Within B3LYP, half-Heusler LuPtBi [F-43m, cubic] is found to have a volume of 25.3 Å³ per atom. In the lab, NiCr2O4 (Fd-3m) shows a volume of 10.24 Å³/atom (302 K, diffraction). spinel nickel(II) chromite [Fd-3m, cubic] was studied in vdW-DF3-opt2, where its volume equals 10.0 Å³ per atom.